PBEsol predicts that LiZrIrPb (F-43m) has a computed smallest direct gap of 1.803 eV.
HSE06+D3 gives AuPS2 (Cm) (+0.8% uniaxial strain along [001]) a computed band gap of 1.0 eV.
HSE06 predicts that LaHTeS (Pm) has a bulk modulus of 28 GPa.
PBEsol predicts that Nb<sub>3</sub>Ru<sub>6</sub>MnFe<sub>2</sub> (Immm) has a Poisson's ratio (Hill average) of 0.321, a longitudinal speed of sound in a polycrystal of 6.040 km/s, a transverse speed of sound in a polycrystal of 3.098 km/s and an elastic Debye temperature of 426.4 K.
r2SCAN predicts that TiSiC<sub>2</sub> (P-4m2) (-1.5% uniaxial strain along [110], other dimensions held) has a computed smallest direct gap of 0.776 eV.
PBEsol predicts that Rb2SrCd2S4 (C2/m) has a mean electronic relative permittivity of 4.581 and a long-wavelength refractive index (mean over directions) of 2.140.
r2SCAN gives MoRh (P4/mmm) an elastic Debye temperature of 499.7 K.
HSE06 gives PdAg<sub>3</sub>Zn<sub>4</sub> (P4/mmm) a density of states within about 0.2 eV of the Fermi level of 0.245 states/eV per atom.
HSE03 predicts that Ba<sub>3</sub>Ca<sub>3</sub>Bi<sub>2</sub>SbH<sub>3</sub> (R32) (at 2 GPa) has a volume of 28 Å³ per atom.
HSE06 predicts that TiCuAl<sub>6</sub> (P4/mmm) (remark: without LO-TO splitting) has a highest zone-center phonon of 332 cm⁻¹.
PBEsol predicts that thallium hexafluoroantimonate (C2/m) (-0.5% biaxial strain in the (001) plane) has a static dielectric constant of 8.
GFN1-xTB (tight binding) predicts that Ga3AlAs3N (Pmm2) has a volume of 20 Å³ per atom.
GFN1-xTB (tight binding) gives GaAl<sub>2</sub>P<sub>3</sub> (Imm2) (+1% biaxial strain in the (001) plane) a volume of 22 Å³ per atom.
PBEsol predicts that NbRh<sub>2</sub>Hg (I4/mmm) (+2% biaxial strain in the (001) plane, other dimensions held) has a density of states within about 0.2 eV of the Fermi level of 0.443 states/eV per atom, a mean Fermi velocity of 5.296 10⁵ m/s, an energy relative to the unstrained cell of 17.36 meV/atom and a mean in-plane stress, positive in tension of 8.450 GPa.
When Mn2CoGe (F-43m) is measured, the saturation moment per atom is 0.7475 μB (polycrystal, 5 K, SQUID). MS-PBEl predicts that Mn<sub>2</sub>CoGe (F-43m) has a magnetic moment of 2.0 μB per atom.
PBEsol gives ordered Sc<sub>0.4</sub>Ga<sub>0.6</sub>N (Imm2) (remark: doubtful) an electron effective mass of 0.79 electron masses.